First-principles data

* elemental silver, -0.75% biaxial strain parallel to (111): DFT (PBEsol) calculated energy gap 0.00 eV [experiment: unstrained Ag (Fm-3m): band gap 0 eV (a metal, no gap)]
* VFeCoGa in F-43m: DFT-LDA (remark: doubtful: the smearing may have much effect on the result) average DOS within approximately ±0.2 eV of the Fermi level 1.213 states/eV per atom, DOS spin polarization near EF 28.88 %, maximum site-projected spin moment 0.298 μB
* Nb2MoNi in Fm-3m: hybrid DFT (HSE06) (remark: doubtful: the cells may be in different spin or electronic states, so their differences needn't come from the stated change) average DOS within approximately ±0.2 eV of the Fermi level 0.803 states/eV per atom, average band velocity magnitude at EF 3.915 10⁵ m/s, GH 63.12 GPa, Hill-averaged Young's modulus 172.5 GPa, elastic constant C11 281.6 GPa, elastic constant C12 182.2 GPa
* HfNb9 in P4/mmm: DFT (r2SCAN) V/N 18.4 Å3/atom
* C4H5BrN2O in P-1: TASK (remark: doubtful) CBM effective mass 3.87 m_e
* ZrMnZn3Hg in R3m, [0001] axis strained by +2.4%, remaining dimensions unchanged: DFT (PBEsol) net magnetization 0.23 μ_B/atom
* Cd2Mg3S3Se2 in Imm2, -0.8% biaxial strain parallel to (010): optB88-vdW CBM effective mass 0.19 m_e
* 3R-tantalum diselenide, at a pressure of 8 GPa: HISS calculated energy gap 0.00 eV [experiment: TaSe2 (R3m) at ambient pressure: band gap 0 eV (a metal, no gap)]
* Rb2Ag2TiSe4 in C222: PET-MAD-S 1.6 (machine-learned potential) (remark: without LO-TO splitting) highest phonon wavenumber at q = 0 (without LO–TO splitting) 317 1/cm
* NbPd6Cu in Amm2: hybrid DFT (HSE06) (remark: doubtful: it includes the strain energy of another functional's geometry) total energy with respect to the P4/mmm-ordered phase 1.534 meV per atom
* NbCo2Ge in Fm-3m: rMGGAC net magnetization 0.75 μ_B/atom
* BiAlO3 in R3m: rSCAN V/N 11.1 Å3/atom
* Au3Ag6Sn2Bi in P3m1, same cell size and shape as Ni3Ag6Sn2Bi: DFT (PBEsol) average DOS within approximately ±0.4 eV of the Fermi level 0.284 states/eV per atom
* Li2CaPbCl6 in R3, +3% uniaxial strain parallel to [0001]: r2SCAN-L CBM effective mass 1.25 m_e
* MgCdHg2S4 in R3m: PET-MAD-S 1.6+D3(BJ) (machine-learned potential) ΔHf -0.77 eV atom⁻¹
* NbMo5N3 in P3m1: mBEEF (remark: doubtful: it includes the strain energy of another functional's geometry) ΔHf -0.28 eV atom⁻¹
* Nb2Re2S5Te3 in P3m1: r2SCAN+D3(BJ) V/N 20.6 Å3/atom
* MoWAl6 in C2/m: MACE-MPA-0 (machine-learned potential) (remark: doubtful: it relaxed to a cell whose proportions differ from the given one's by over 8%) lowest zone-center optical phonon frequency (negative if imaginary) 101.9 1/cm
* KB2AsO6 in R-3: DFT (r2SCAN) (remark: doubtful) reciprocal of the direction-averaged inverse hole effective mass 2.926 m_e
* CsKNa2Zn4P4 in I4mm: N12 (remark: doubtful) reciprocal of the direction-averaged inverse hole effective mass 0.524 m_e
* PbGe3O8 in C2/m, +1.6% uniaxial strain parallel to [010]: DFT (PBEsol) calculated min. direct gap 0.187 eV
* LaFBr2 in R3m: HSE06+D3 calculated energy gap 5.07 eV
* Ru2CoPt4Cu in P4/mmm, -1% biaxial strain parallel to (001): r2SCAN-L average DOS within approximately ±0.2 eV of the Fermi level 0.949 states/eV per atom, DOS spin polarization near EF -17.69 %, maximum site-projected spin moment 1.980 μB
* Lu4P3Bi in Pm-3m: DFT-LDA V/N 21.7 Å3/atom